According to vdW-DF-cx, the (010) surface of HfTiO4 (P21212) (5.1 Å film) has an ionization potential of 6.60 eV.
According to HSE06@PBE, a (110)-oriented surface of chalcopyrite BeSiAs2 (I-42d, no. 122) (film thickness 7.5 Å) has an ionization potential of 5.58 eV.
At the PBE+D3 level, a nanosheet of monoclinic ordered SnS1.5Se0.5 (Cm, no. 8) (number of layers: 4) (remark: doubtful) shows an ionization potential of 5.99 eV.
According to DFT-LDA, a nanosheet of thallium monofluoride-II (1L) has an ionization potential of 6.05 eV.
According to optB86b-vdW, a nanosheet of rhombohedral GeBi2Te4 (R-3m, no. 166) (number of layers: 2) has an ionization potential of 5.00 eV.
According to DFT (PBEsol), the (0001) surface of CaSnO3 (R-3) (5.1 Å film) has an ionization potential of 4.00 eV. Measurements on CaSnO3 (Pnma) find an ionisation energy of 8.305 eV (film, 12 nm, in situ UPS).
At the DFT-LDA level, a (11-20)-oriented surface of trigonal Ga3P2As (P3m1, no. 156) (film thickness 5.8 Å) shows an ionization potential of 5.42 eV.
At the DFT (PBEsol) level, a (11-20)-oriented surface of rhombohedral KScSTe (R3m, no. 160) (film thickness 4.1 Å) shows an ionization potential of 5.08 eV.